DFT results

## ordered AlAs<sub>0.5</sub>Sb<sub>0.5</sub> (space group P-4m2, No. 115), -1.5% uniaxial strain parallel to [110]
PBEsol+D3(BJ) results
strain energy E<sub>s</sub>: 1.100 meV per atom
σ (uniaxial, tension positive): -0.883 GPa

## ScRhZn<sub>4</sub> (space group F-43m, No. 216)
AM05 results
heat of formation: -0.49 eV/atom

## Pb<sub>7</sub>STe<sub>6</sub> (space group R-3m, No. 166)
SG4 results
remark: doubtful: it includes the strain energy of another functional's geometry
heat of formation: -0.35 eV/atom

## SnSi<sub>2</sub>Ge<sub>3</sub> (space group P3m1, No. 156)
GFN1-xTB (tight binding) results
stiffness matrix element C44: 26.12 GPa
VRH Poisson's ratio: 0.308
empirically predicted hardness H<sub>V</sub>: 4.660 GPa
longitudinal wave velocity of the polycrystalline aggregate: 5.006 km s⁻¹
polycrystalline shear wave velocity: 2.638 km s⁻¹
Debye temperature (elastic): 302.3 K

## InYAl (space group P63/mmc)
LDA results
volume per atom: 21.6 Å³/atom

## ZrNbW<sub>2</sub>Ge<sub>2</sub> (space group P4mm, No. 99)
LDA results
heat of formation: -0.34 eV/atom

## Sc<sub>2</sub>Ni<sub>2</sub>Si (space group Immm, No. 71)
r²SCAN results
total EPC strength λ: 0.467
electronic mean free path ℓ at 300 K: 3.756 nm

## Cu<sub>2</sub>TlBSe<sub>4</sub> (space group I-4, No. 82)
SevenNet-0 (machine-learned potential) results
compression modulus: 59 GPa

## NaLiS (space group P4<sub>2</sub>/mmc, No. 131)
PBEsol results
effective mass of electrons: 0.32 m0

## CaSnAs<sub>2</sub>O<sub>8</sub> (space group C2/m, No. 12)
HSE06 results
calculated direct band gap: 4.454 eV

## ordered Cs<sub>0.5</sub>K<sub>0.5</sub>O (space group C2/c, No. 15)
r²SCAN results
calculated band gap: 2.53 eV

## ZrSn2O6 (space group P-31m)
LDA+U results
remark: without LO-TO splitting
ω<sub>max</sub>(Γ): 709 cm-1

## ordered LaSn<sub>0.25</sub>Ge<sub>0.75</sub> (space group Cm, No. 8), -3% biaxial strain parallel to (010)
HSE06 results
volume per atom: 27.1 Å³/atom

## ordered PbSbO<sub>2</sub>Br<sub>0.5</sub>Cl<sub>0.5</sub> (space group Amm2, No. 38), +0.8% uniaxial strain parallel to [001]
r²SCAN results
lattice parameter along the a axis: 5.474 angstrom
b-axis lattice constant: 5.657 angstrom
c lattice constant: 12.72 angstrom
density: 7.060 g/cm^3
average nearest-neighbor distance ⟨d<sub>NN</sub>⟩: 2.408 angstrom
shortest center-to-vertex distance in the Cl coordination polyhedron: 3.171 angstrom

## KBaBO3 (space group C2/m)
SCAN results
remark: doubtful: it includes the strain energy of another functional's geometry
heat of formation: -2.76 eV/atom

## IrZn<sub>2</sub> (space group Fm-3m, No. 225)
N12-SX results
calculated band gap: 0.00 eV
experiment: IrZn2 (phase not stated): band gap 0 eV (a metal, no gap)

## Pb<sub>5</sub>ZnSe<sub>6</sub> (space group C2/m, No. 12), using the Pb<sub>5</sub>CdSe<sub>6</sub> cell parameters
PBEsol results
calculated band gap: 0.66 eV

## Zr5Co (space group P4/mmm), on the lattice of Ti5Co
HSE06 results
remark: without LO-TO splitting
ω<sub>max</sub>(Γ): 296 cm-1

## CuIrNi<sub>2</sub>Al<sub>4</sub> (space group Pmm2, No. 25)
PBEsol results
remark: without LO-TO splitting
ω<sub>max</sub>(Γ): 375 cm-1

## InAl<sub>2</sub>P<sub>2</sub>As (space group I-4m2, No. 119)
SG4 results
heat of formation: -0.33 eV/atom

## TaWZr<sub>2</sub>C<sub>4</sub> (space group P2/m, No. 10)
HISS+SOC results
volume per atom: 11.5 Å³/atom

## CrAsSiO (space group P4/nmm, No. 129)
r²SCAN results
magnetic moment per atom: 0.00 Bohr magnetons per atom

## Ca3BPO3 (space group P63/mmc)
SCAN+rVV10 results
volume per atom: 16.3 Å³/atom

## ordered MgS<sub>0.2</sub>Se<sub>0.8</sub> (space group I4/mmm, No. 139), -0.75% biaxial strain parallel to (001)
CAM-B3LYP results
remark: doubtful: the k-mesh, or the interpolation on it, may be too coarse
calculated direct band gap: 6.516 eV

## CuC<sub>2</sub>NH<sub>2</sub>Br (space group P-1, No. 2), +2.4% biaxial strain parallel to (010)
r²SCAN+D3(BJ) results
lattice parameter along the a axis: 3.876 angstrom
b-axis lattice constant: 6.683 angstrom
c lattice constant: 7.918 angstrom
density: 3.233 g/cm^3
average nearest-neighbor distance ⟨d<sub>NN</sub>⟩: 1.447 angstrom
shortest center-to-vertex distance in the H coordination polyhedron: 1.083 angstrom
experiment: CuC2NH2Br (P-1): a = 3.901, b = 6.928, c = 7.731 Å (120 K, X-ray diffraction, on the paper's own axes)

## KBa<sub>2</sub>SbO (space group P4/mmm, No. 123)
PBEsol on HSE06 bands+SOC results
direction-averaged μ<sub>e</sub> at 300 K: 128.1 cm²/(V s)
in-plane (basal) electron mobility at 300 K: 73.86 cm²/(V s)
c-axis electron mobility at 300 K: 236.5 cm²/(V s)
isotropically averaged hole mobility (T = 300 K): 123.7 cm²/(V s)
μ<sub>h</sub> in the basal plane at 300 K: 81.24 cm²/(V s)
μ<sub>h</sub> (∥ c, 300 K): 208.6 cm²/(V s)

## Sc<sub>6</sub>Sn<sub>2</sub>SiTe<sub>3</sub> (space group C2/m, No. 12), at a pressure of 1 GPa
r²SCAN results
remark: without LO-TO splitting
ω<sub>max</sub>(Γ): 300 cm-1

## ordered Sn<sub>0.5</sub>Si<sub>0.125</sub>Ge<sub>0.375</sub> (space group R3m, No. 160)
MS0 results
heat of formation: 0.13 eV/atom

## ordered Sr<sub>0.5</sub>Ca<sub>0.5</sub>Fe<sub>2</sub>Ge<sub>2</sub> (space group Cmmm, No. 65)
optB88-vdW results
remark: doubtful: it includes the strain energy of another functional's geometry
heat of formation: -0.30 eV/atom

## rhombohedral perovskite KNbO<sub>3</sub>
MACE-MPA-0 (machine-learned potential) results
lowest optical phonon frequency at Γ (imaginary shown as negative): 159.3 cm-1

## MgCuP (space group F-43m, No. 216)
PET-OMAD-S (machine-learned potential) results
longitudinal wave velocity of the polycrystalline aggregate: 5.917 km s⁻¹
polycrystalline shear wave velocity: 3.233 km s⁻¹
Debye temperature (elastic): 426.2 K

## Ag4CuAu3Bi4 (space group I-42m), on the lattice of Ag4CuAu3Sb4
PBEsol results
density of states within about 0.4 eV of the Fermi energy: 0.300 states/eV per atom